First-principles data

* fluorite-type CoSi2 (Fm-3m), +3% biaxial strain in the (110) plane: DFT (PBEsol) V/N 12.8 Å³ per atom [experiment: unstrained CoSi2 (Fm-3m): volume = 12.87 Å³/atom (diffraction)]
* monoclinic GaInSSe2 (Cc, monoclinic): r2SCAN meta-GGA V/N 30.7 Å³ per atom
* BiAg2GaS4 (I-4): r2SCAN meta-GGA V/N 24.7 Å³ per atom
* Mn2CoGe (F-43m): CHGNet 0.3.0 (machine-learned potential) V/N 11.8 Å³ per atom
* orthorhombic V4N (Cmmm, orthorhombic): r2SCAN meta-GGA V/N 11.7 Å³ per atom
* Sr3Mg2Cu2As4 (P-3m1): r2SCAN meta-GGA V/N 23.4 Å³ per atom
* orthorhombic Cr6Ta3ZrHf2 (Cmmm, orthorhombic): r2SCAN meta-GGA V/N 16.1 Å³ per atom
* VFeCoSi (F-43m): DFT-LDA V/N 10.6 Å³ per atom